DFT results

According to a relaxation time of 10 fs in r2SCAN, rubidium tantalum chloride (RbTaCl6) (F-43m, no. 216) (temperature: 600, doping: 21) has an n-type PF_max (600 K, τ = 10 fs) of 39.9 μW/(cm K²) and a p-type PF_max (600 K, τ = 10 fs) of 41.6 μW/(cm K²). According to r2SCAN, Y3Sc6Tl2PbC3 (P4/mmm) has a D_calc of 6.43 g cm⁻³, an energy relative to competing phases of 22 meV per atom and a total DOS at the Fermi energy of 0.32 per eV per atom. According to a symmetry test for piezoelectricity, rubidium tungsten oxide (Rb2W4O13) (Pbcm, no. 57) has a maximum piezoelectric energy-harvesting FOM (e31,f)²/(ε_0ε_r) of 0.0 GPa, a hydrostatic piezoelectric coefficient dh of 0.0 pC/N, a largest shear piezoelectric strain constant of 0.0 pC/N and a k²_max (thickness-shear mode) of 0.0 %. According to r2SCAN+rVV10, Zr2N2ICl (P2/m, no. 10) has a total magnetic moment per atom of 0.00 μB per atom. At the r2SCAN+rVV10, from the optical spectrum level, silver telluride (AgTe2) (P-3m1, no. 164) shows an ωp,intra of 6.97 eV. At the r2SCAN level, NaCa (Pm-3m) shows a formation enthalpy of 0.08 eV/atom. According to r2SCAN, half-Heusler LiMgSb (F-43m) has an electron density-of-states effective mass of 0.86 m_e, a minimum directional electron effective mass of 0.39 m_e, a heaviest principal electron mass of 0.39 m_e, an energy separation to the next conduction band at the CBM of 1.15 eV, a hole DOS mass of 3.38 m_e and a lowest hole effective mass in any crystal direction of 0.41 m_e. According to rev-vdW-DF2, Sn2OF2 (C2/m, no. 12) has a D_calc of 5.12 g cm⁻³ and an energy relative to competing phases of -8 meV per atom. When it is measured, the density is 5.11 g/cm³ (single crystal, measured density). According to DD-r2SCANH with spin-orbit coupling, aluminum tantalum oxide (AlTaO4) (I4_1md, no. 109) has a difference between the lowest direct and fundamental band gaps (E_dir − Eg) in DD-r2SCANH of 0.01 eV. At the r2SCAN+rVV10 level, cesium lanthanum telluride (CsLaTe2) (R-3m, no. 166) shows a D_calc of 5.10 g cm⁻³, an energy relative to competing phases of -110 meV per atom and an E_coh per atom of 4.26 eV/atom. At the PBEsol with the coupling to phonons level, lithium zirconium phosphide (LiZr3P4) (I4/mmm, no. 139) shows an electronic specific heat coefficient γ of 6.19 mJ/(mol K²). At the r2SCAN level, yttrium aluminum silicide (YAlSi) (Cmcm, no. 63) shows a V/N of 19.6 Å^3/atom. As measured, YAlSi (Cmcm) has a volume of 19.57 Å³/atom (diffraction). According to r2SCAN, Na2LiAu (Cmme) has a D_calc of 3.99 g cm⁻³, an energy relative to competing phases of 81 meV per atom, an E_coh per atom of 1.99 eV/atom and a total DOS at the Fermi energy of 0.35 per eV per atom. According to r2SCAN with independent particles and rev-vdW-DF2's gap, where absorption reaches 1 per μm, magnesium indium selenide (MgIn2Se4) (R-3m, no. 166) has an optical absorption edge taken at α = 1 μm⁻¹ of 1.06 eV. At the HSE06 level, As2Te2S (R-3m) shows a calculated bandgap of 1.02 eV. According to HSE06, tetragonal perovskite BaZrS3 has a calculated min. direct gap of 1.84 eV. Measurements on BaZrS3 (Pnma) find a band gap of 1.92 eV (single crystal, 295 K, band-to-band photoluminescence). According to PBEsol, thorium silver silicide (Th2AgSi3) (P-6m2, no. 187) has an electron-phonon resistivity at 300 K along the direction of highest conductivity of 11.37 μΩ-cm, an electrical resistivity anisotropy ratio (max/min) of 5.25, a resistivity due to phonon scattering at 77 K, calculated with Ziman's formula of 1.99 μΩ-cm, a phonon-limited TCR at 300 K of 0.39 % per K, a Drude scattering time τ at 300 K of 19.0 fs and a PBEsol plasma energy of 4.07 eV. At the r2SCAN, for one domain at 0 K level, KNa(IO3)2 (R3, no. 146) shows an unsigned longitudinal piezoelectric modulus d in the c direction of 50.2 pC/N. At the r2SCAN level, titanium technetium arsenide (TiTcAs2) (Pmc2_1, no. 26) shows a total magnetic moment per atom of 0.00 μB per atom. According to r2SCAN, Ce2GeO2 (I4/mmm, no. 139) has a D_calc of 6.56 g cm⁻³, an energy relative to competing phases of 39 meV per atom, an E_coh per atom of 6.16 eV/atom and a total DOS at the Fermi energy of 0.44 per eV per atom. At the r2SCAN level, rubidium magnesium bromide (RbMgBr3) (P6_3/mmc, no. 194) shows a high-frequency relative permittivity of 2.93. At the r2SCAN level, Sc2Be2P3 (R-3m) shows a V/N of 15.5 Å^3/atom. At the r2SCAN, for the best-conducting or the mean polarisation level, strontium gallium germanide (SrGaGe) (P-6m2, no. 187) shows a photon energy for an interband contribution of 1 to the imaginary permittivity (light polarized along the best-conducting direction or polarization-averaged) of 0.33 eV and a lowest plasmon excitation energy (polarization-averaged or polarized along the best-conducting direction) of 12.72 eV. According to r2SCAN, sodium bismuth fluoride (NaBiF4) (P3, no. 143) has a V/N of 13.1 Å^3/atom. At the r2SCAN+rVV10 level, InBr (Fm-3m) shows an effective mass of electrons of 0.28 m_e. At the r2SCAN+D3 level, skippenite (Bi2TeSe2) (R-3m, no. 166) shows a D_calc of 7.55 g cm⁻³ and an energy relative to competing phases of 41 meV per atom. In experiments on it, the density is 7.94 g/cm³ (tetradymite structure, from X-ray cell). At the r2SCAN level, HoZrSb (I4/mmm) shows a D_calc of 8.36 g cm⁻³, an energy relative to competing phases of -10 meV per atom and a total DOS at the Fermi energy of 0.96 per eV per atom. According to r2SCAN, lithium zinc germanide (LiZn2Ge) (Fm-3m, no. 225) has a photon-energy span of the hyperbolic band of 0.00 eV, a chroma C* of 2, a L* of 90, an a* (redness/greenness) of -2, a b* value of 0.00 and a lowest principal plasma energy of 7.93 eV. According to r2SCAN, Li3AsSe4 (I-42m) has a static relative permittivity of 7.6. At the an optimally tuned hybrid (PBE-based, with a spin-orbit correction) level, rubidium tungsten sulfide (Rb2WS4) (Pnma, no. 62) shows a calculated Eg^dir − Eg (optimally tuned hybrid) of 0.00 eV. According to r2SCAN, calcium nitride (CaN4) (P4/mbm, no. 127) has a total magnetic moment per atom of 0.00 μB per atom. According to r2SCAN+rVV10, BaNH (I4mm, no. 107) has a pressure coefficient of the mean refractive index of 6.30 10⁻³ per GPa, a max. stress optical coefficient (SOC) of 13.91 per TPa, a largest longitudinal-mode acousto-optic figure of merit of 11.52 10⁻¹⁵ s³/kg and a Brillouin figure (n⁷p²/ρv)_max of 154 10⁻⁹ m² s/kg.